Q: What does PET-OMat-S (machine-learned potential) give for As1 Ni1 Se1 (Immm, no. 71) (remark: doubtful: it relaxed to a cell whose proportions differ from the given one's by over 8%; without LO-TO splitting)?
A: The ω_max(Γ) is 312 1/cm.

Task: estimate the PW91 result for O4 Ti1 Zr1 (Cmmm, no. 65).
Answer: cell volume per atom 11.8 Å³/atom

Q: What does DFT (PBEsol) give for Co1 Ge6 Ni1 Ru1 (P3m1, no. 156) (+3.6% shear strain between [1-100] and [0001])?
A: The average nearest-neighbor distance is 2.430 Å, the minimum first-shell distance around Ru is 2.475 Å and the distance from ruthenium to the furthest atom in its first coordination sphere is 2.591 Å.

Q: What does DFT (PBEsol) give for Li1 Mn3 Na1 O6 (C2, no. 5)?
A: The cell volume per atom is 10.5 Å³/atom.

Q: What does vdW-DF-cx give for Ba1 Ca2 O9 Sn3 (P4/mmm, no. 123)?
A: The conduction-band effective mass is 0.19 m0.

Q: What does MACE-MPA-0 (machine-learned potential) give for AlRhCo2 (R-3m)?
A: The E_form is -0.07 eV atom⁻¹.

Q: What does DFT-LDA give for Ni1 Pd1 (R-3m, no. 166)?
A: The average DOS within approximately ±0.2 eV of the Fermi level is 1.632 states/eV per atom, the mean magnitude of the group velocity on the Fermi surface is 2.910 10⁵ m/s, the spin polarisation of the electronic states near the Fermi level is -70.32 % and the maximum spin magnetic moment on a single atom is 0.748 μB.

Q: What does revPBE give for Ga1 N4 Sc2 Y1 (I4/mmm, no. 139)?
A: The hole effective mass (harmonic mean over directions) is 0.399 m0.

Task: estimate the PBE+U result for C6 Eu3 Fe1 Mn1 (P6_3/m, no. 176).
Answer: cell volume per atom 14.1 Å³/atom

Task: estimate the DFT-LDA result for C1 Cr1 Te1 (Pmn2_1, no. 31) (+2% biaxial strain in the (010) plane, other dimensions held).
Answer: average DOS within approximately ±0.2 eV of the Fermi level 0.330 states/eV per atom, spin polarisation of the electronic states near the Fermi level 72.55 % and maximum spin magnetic moment on a single atom 2.612 μB

Q: What does MACE-MPA-0 (machine-learned potential) give for Al1 H4 Li1 (P-43m, no. 215) (-0.75% biaxial strain in the (110) plane)?
A: The strain-induced change in total energy is 0.104 meV/atom and the mean in-plane stress σ∥ (positive = tensile) is -0.192 GPa.

Task: estimate the PBE+D3(BJ) result for Ga4 S1 Se2 Te1 (R3m, no. 160) (-2.25% uniaxial strain along [11-20], other dimensions held).
Answer: strain-induced change in total energy 4.023 meV/atom and uniaxial stress (tension positive) -2.187 GPa

Task: estimate the DFT (PBEsol) result for Ga2 In1 P3 (P3m1, no. 156) (-2.25% biaxial strain in the (0001) plane, other dimensions held).
Answer: hole effective mass (harmonic mean over directions) 0.226 m0

Task: estimate the TPSS result for ScPb2NbO6 (Pmm2) (remark: without LO-TO splitting).
Answer: ω_max(Γ) 726 1/cm

Q: What does DFT (PBE) give for Ge2 S1 Se3 (C2, no. 5) (+1.6% uniaxial strain along [001], other dimensions held)?
A: The average nearest-neighbor distance is 2.334 Å, the minimum first-shell distance around Ge is 2.269 Å and the distance from germanium to the furthest atom in its first coordination sphere is 2.405 Å.

Q: What does DFT (PBEsol) give for C2 Ta1 V1 (P-6, no. 174)?
A: The cell volume per atom is 10.5 Å³/atom.

Task: estimate the PET-OMAD-S (machine-learned potential) result for As3 Ga3 In2 P2 (Imm2, no. 44).
Answer: cell volume per atom 23.7 Å³/atom

Task: estimate the DFT (PBEsol) result for Al1 Co1 Cu1 (Imma, no. 74).
Answer: average DOS within approximately ±0.2 eV of the Fermi level 0.594 states/eV per atom, spin polarisation of the electronic states near the Fermi level -24.83 % and maximum spin magnetic moment on a single atom 1.042 μB

Task: estimate the MACE-MPA-0 (machine-learned potential) result for Hg1 S2 Se2 Si1 Zn1 (P-4, no. 81) (-3% biaxial strain in the (110) plane).
Answer: strain-induced change in total energy 10.25 meV/atom and mean in-plane stress σ∥ (positive = tensile) -2.296 GPa

Q: What does DFT (PBE) give for B1 Co1 La1 Ni2 (Imma, no. 74)?
A: The cell volume per atom is 14.4 Å³/atom.

Q: What does PET-MAD-S 1.6 (machine-learned potential) give for Au1 Ga1 Te2 (P3m1, no. 156) (+1% biaxial strain in the (0001) plane)?
A: The cell volume per atom is 31.3 Å³/atom.

Task: estimate the LAK result for Ba2 Hf1 O6 Ru1 (P4/mmm, no. 123) (+1.6% biaxial strain in the (001) plane) (remark: not the ground state).
Answer: magnetic moment 0.22 μB/atom

Task: estimate the PET-OMAD-S (machine-learned potential) result for N2 V1 W1 (Imm2, no. 44) (-2% biaxial strain in the (010) plane).
Answer: cell volume per atom 9.0 Å³/atom

Task: estimate the DFT (PBE) result for C2 Nb1 Ta1 (R-3m, no. 166) (+3.6% biaxial strain in the (0001) plane).
Answer: average DOS within approximately ±0.2 eV of the Fermi level 0.371 states/eV per atom, mean magnitude of the group velocity on the Fermi surface 7.022 10⁵ m/s, strain-induced change in total energy 50.51 meV/atom and mean in-plane stress σ∥ (positive = tensile) 19.10 GPa

Q: What does DFT (PBEsol) give for In1 S6 Sr2 V1 (Pmm2, no. 25) (at 2 GPa)?
A: The lattice parameter a is 4.375 Å, the lattice parameter b is 8.194 Å, the unit-cell parameter c is 6.400 Å, the density is 3.860 g/cc, the average nearest-neighbor distance is 2.426 Å and the minimum first-shell distance around V is 2.132 Å.

Task: estimate the DFT (PBE) result for In3AlN4 (Pc) (+2% biaxial strain in the (001) plane).
Answer: computed electronic band gap 0.25 eV

Q: What does PET-OMat-S (machine-learned potential) give for Al1 B2 Re2 (Cmmm, no. 65)?
A: The softest optical mode frequency at q = 0 (negative if unstable) is 99.39 1/cm.

Q: What does DFT (r2SCAN) give for La2Ti2O7 pyrochlore (+1% biaxial strain in the (001) plane)?
A: The strain-induced change in total energy is 2.537 meV/atom and the mean in-plane stress σ∥ (positive = tensile) is 3.119 GPa.

Task: estimate the PBEsol+D3(BJ) result for Hg4SSeTe2 (P-42m) (remark: doubtful: it includes the strain energy of another functional's geometry).
Answer: E_form -0.11 eV atom⁻¹

Q: What does DFT (PBE) give for B2 RuSi?
A: The average DOS within approximately ±0.2 eV of the Fermi level is 0.129 states/eV per atom, the shear modulus (VRH average) is 104.8 GPa, the Young's modulus (Voigt–Reuss–Hill average) is 276.3 GPa, the structural energy difference relative to the P213 form is 6.13 meV/atom, the Hill-averaged Poisson ratio is 0.319 and the polycrystalline longitudinal elastic wave velocity vl is 6.827 km s⁻¹.

Task: estimate the DFT (PBEsol) result for Cd3 Mg1 S3 Se1 (R3m, no. 160).
Answer: θD from the mean sound velocity 223.0 K

Experiment gives In (I4/mmm) a volume of 26.14 Å³/atom (diffraction).
Q: What does SCAN give for body-centered tetragonal In?
A: The cell volume per atom is 25.7 Å³/atom.